Calculated properties

formula; symmetry; system; functional; remark; result; observed
RbLiZn2O3; P42/mnm; -; r²SCAN; -; "phonon cutoff frequency 635 cm-1; ωLO,max at Γ 635 cm-1; arithmetic mean of the phonon frequencies 303 cm-1; first-moment Debye temperature 582 K; maximum phonon gap 36 cm-1; ZPE 56.4 meV/atom"; -
RhPTe; Pbca; for T = 600 K; r²SCAN; -; "ω at 50% κph accumulation 76 cm-1; ω at 90% κph accumulation 121 cm-1"; -
LaTiSbO6; P312; -; r²SCAN; signs depend on the cell's orientation; "ionic Pockels tensor component r22^ion -2.60 pm/V; ionic Pockels tensor component r41^ion -1.88 pm/V"; -
La6CrO12; R-3; conduction electrons; r2SCAN + SOC; "The undoped crystal's own electrons and holes change the coefficient by 10 μV/K or more up to 10¹⁸ per cm³ at 600 K and up to 10²⁰ at 900 K, and the second set's often at heavier doping and lower temperature too. Those values, of which some even have their sign reversed, hang on the gap, and on giving electrons and holes the same relaxation time. r2SCAN usually makes a gap too narrow. HSE06 gives these bands a gap of 2.03 eV; The electrons are so heavy that they may hop rather than move in bands, which the calculation assumes"; "S at carrier concentration 1e+18 cm⁻³ and T = 300 K -774 μV/K; S at carrier concentration 1e+19 cm⁻³ and T = 300 K -575 μV/K; S at carrier concentration 1e+20 cm⁻³ and T = 300 K -377 μV/K; S at carrier concentration 1e+21 cm⁻³ and T = 300 K -177 μV/K"; -
Sr(VO)2(PO4)2; Fdd2; -; r2SCAN+U and HSE06; signs depend on the cell's orientation; "piezoelectric coefficient e15 -0.53 C/m²; piezoelectric coefficient e24 -0.09 C/m²; piezoelectric coefficient e31 -0.69 C/m²; piezoelectric coefficient e32 0.01 C/m²; piezoelectric coefficient e33 -0.38 C/m²"; -
TbCu4In; F-43m; conduction electrons; r2SCAN + SOC; The undoped crystal's own electrons and holes change the coefficient by 10 μV/K or more up to 10²⁰ per cm³ at 300 K, up to 10²⁰ at 600 K and up to 10²⁰ at 900 K, and the second set's often at heavier doping and lower temperature too. Those values, of which some even have their sign reversed, hang on the overlap, and on giving electrons and holes the same relaxation time. r2SCAN can close a real gap. In the DFT code and without spin-orbit coupling, HSE06 gives these bands no gap; "S at carrier concentration 1e+18 cm⁻³ and T = 900 K 3 μV/K; S at carrier concentration 1e+19 cm⁻³ and T = 900 K 0 μV/K; S at carrier concentration 1e+20 cm⁻³ and T = 900 K -28 μV/K; S at carrier concentration 1e+21 cm⁻³ and T = 900 K -82 μV/K"; -
Li2ZrF6; P-31m; -; r²SCAN; -; cv at 298 K 0.847 J g⁻¹ K⁻¹; -
gamma-Zn3(PO4)2; -; -; r²SCAN; -; "pressure coefficient of the highest-frequency mode 5.5 cm-1/GPa; Grüneisen parameter of the highest-frequency mode 0.36; minimum mode Grüneisen parameter γ_min (ω ≥ 50 cm-1) -0.9; B0 74 GPa"; -
FeOF3; P-1; -; r2SCAN+U+rVV10; -; "phonon cutoff frequency 1611 cm-1; arithmetic mean of the phonon frequencies 306 cm-1; first-moment Debye temperature 587 K; maximum phonon gap 940 cm-1; ZPE 56.9 meV/atom; cv at 298 K 0.796 J g⁻¹ K⁻¹"; -
GdPS; Pnma; for T = 300 K; r²SCAN; -; "κL 6.3 W/m-K; isotopically pure lattice thermal conductivity 6.4 W/m-K; κ_lat (grain size 100 nm) 4.2 W/m-K; thermal diffusivity due to phonons 3.5 mm²/s; isochoric heat capacity Cv 1.83 MJ/(m³ K); heat-capacity-weighted anharmonic linewidth-to-frequency ratio in percent 0.91"; -
Ti2AlC; R3m; Ti 2p photoelectron line, reference: titanium, in space group 194; r²SCAN; -; "binding energy EB (EF = 0) 453.81 eV; chemical shift of the core level 0.01 eV; core-level shift excluding final-state screening -0.25 eV; screening contribution to ΔEB 0.26 eV"; -
Th3P4; I-43d; -; r²SCAN; -; calculated Eg^dir (with SOC) 0.57 eV; band gap 0.44 eV (experimental value quoted from Schoenes et al.)
Bi4Ti3O12; I4/mmm; valence-band holes; HSE06 + SOC; -; maximum power factor divided by relaxation time at 900 K with a Seebeck coefficient magnitude of at least 100 μV/K 12 ×10¹⁰ W/(m K² s); -
Rb2NaPaTe4; P2/m; -; r2SCAN+rVV10; -; "mean onsite force constant of the rubidium atoms 30 N/m; mean onsite force constant of the sodium atoms 25 N/m; mean onsite force constant of the protactinium atoms 172 N/m; mean onsite force constant of the tellurium atoms 68 N/m"; -
Sr2Zn2Sb2O; P6_3/mmc; conduction electrons; HSE06 + SOC; -; "S at carrier concentration 1e+18 cm⁻³ and T = 300 K -478 μV/K; S at carrier concentration 1e+19 cm⁻³ and T = 300 K -283 μV/K; S at carrier concentration 1e+20 cm⁻³ and T = 300 K -112 μV/K; S at carrier concentration 1e+21 cm⁻³ and T = 300 K -26 μV/K"; -
BaNd2CoS5; I4/mcm; -; r²SCAN; -; "√⟨u²⟩ per Cartesian component for Ba at 298 K 0.109 Å; √⟨u²⟩ per Cartesian component for Nd at 298 K 0.084 Å; √⟨u²⟩ per Cartesian component for Co at 298 K 0.089 Å; √⟨u²⟩ per Cartesian component for S at 298 K 0.101 Å"; -